Simulation summary

rev-vdW-DF2 run on Nb-W-Mo compound NbWMo4 (Cmm2), (100)-oriented surface, thickness t = 4.7 Å (remark: doubtful: it includes the strain energy of another functional's geometry) finished: specific surface energy = 3.56 J m-2
optB88-vdW run on Zr-Cu-Ga compound Zr2Cu2Ga3 (P21/m), neutral Ga on the Zr site (9-fold site), periodic cell with 28 atoms finished: N(E) within ~0.4 eV of EF = 0.412 states/eV per atom
DFT-PBEsol run on BeHgZn3Te5 (Imm2) finished: calculated VBM–CBM gap = 0.90 eV
r²SCAN+SOC run on Ca-Pt-Cu-Al compound Ca2Pt3CuAl4 (P-4m2), neutral Ca on the Pt site (5-fold site), periodic cell with 30 atoms finished: N(E) within ~0.4 eV of EF = 0.440 states/eV per atom
optPBE-vdW run on Ag5In4 (P-1), (010) surface, 9.1 Å film (remark: doubtful: it includes the strain energy of another functional's geometry) finished: specific surface energy = 0.63 J m-2
hybrid DFT (HSE06) run on ordered In0.75Ga0.25P0.5Sb0.5 (R3m) finished: N(E) within ~0.4 eV of EF = 0.023 states/eV per atom
hybrid DFT (HSE06) run on Ag2SiTe3 (Cm), Ag-site Au, 1 out of 12 finished: substitutional energy = 0.33 eV
DFT (r2SCAN) run on Ti-Pt-Pd compound TiPt9Pd2 (P4/mmm), neutral Pd-site vacancy, periodic cell with 24 atoms finished: N(E) within ~0.4 eV of EF = 0.989 states/eV per atom
BLYP run on indium tin oxide (InSnO3) (P-31m) finished: enthalpy of formation = -1.32 eV atom⁻¹
SCAN run on BaVAsO6 (P312), (11-20)-oriented surface, thickness t = 7.5 Å finished: VBM depth below vacuum = 7.31 eV
DFT-PBEsol run on ordered Ga0.5Al0.5As0.25Sb0.75 (P3m1), neutral Sb-site vacancy (next to 1 Al and 3 Ga), 32-site supercell, all Δμ = 0 relative to the elemental phases finished: formation energy E_f = 2.75 eV
PET-OMat-S (machine-learned potential) run on Ru-Pt-Ni-Al compound RuPtNiAl3 (P4mm), (110)-oriented surface, thickness t = 6.4 Å finished: specific surface energy = 1.56 J m-2
r²SCAN+D3(BJ)-ATM run on cesium calcium iodide (Cs2CaI4) (I4/mmm), I-site Cl (2-fold site), 1 out of 20 finished: substitutional energy = -0.63 eV
optPBE-vdW run on Co-Ni-Ga compound CoNi2Ga3 (P4/mmm), (101)-oriented surface, thickness t = 10.7 Å finished: work function = 4.49 eV
PBEsol+D3(BJ) run on ordered AlAs0.2Sb0.8 (Imm2), (100)-oriented surface, thickness t = 8.6 Å finished: E_vac − E_CBM = 4.04 eV
PET-OMAD-S (machine-learned potential) run on Au-Ag-In compound Au6Ag2In (C2/m) finished: VRH shear modulus G = 25.12 GPa, Hill Young's modulus EH = 71.02 GPa, isotropic Poisson ratio (VRH) = 0.413, aggregate compressional wave velocity VP = 3.245 km/s, vt (polycrystal) = 1.246 km/s, Debye temperature from elastic wave velocities = 162.8 K
DFT (r2SCAN) run on clinopyroxene magnesium metagermanate (C2/c), Ge-site B, 12.5% B doping (remark: doubtful) finished: calculated widest DOS gap near the Fermi level EF = 2.764 eV [measured: undoped MgGeO3 (Pbca): optical gap = 5.68 eV (polycrystal, 295 K, diffuse reflectance)]
HSE12 run on Ti4Ge2SnPb (P2/m) finished: V/N = 19.3 Å3/atom
hybrid DFT (HSE06) run on Ru-Rh-Co compound Ru3Rh2Co7 (P3m1) (remark: doubtful) finished: enthalpy of formation = -0.04 eV atom⁻¹
vdW-DF-cx run on Ir-Co-Al compound IrCo5Al6 (Cmmm), (010)-oriented surface, thickness t = 12.1 Å finished: calculated VBM–CBM gap = 0.00 eV
vdW-DF-C09 run on ordered MoOI3.5Cl0.5 (P1) finished: enthalpy of formation = -1.14 eV atom⁻¹
DFT-PBEsol run on Hf6GaP2 (P-62m) finished: bulk elastic modulus = 150 GPa
hybrid DFT (HSE06) run on La2Ni3CuAs4 (P-4m2), Au substituting for Cu, 1 in 4 finished: N(E) within ~0.4 eV of EF = 0.277 states/eV per atom
HSE03 run on zirconium molybdenum silicide (Zr2Mo3Si4) (P21/c), neutral Mo on the Zr site, periodic cell with 36 atoms finished: N(E) within ~0.4 eV of EF = 0.501 states/eV per atom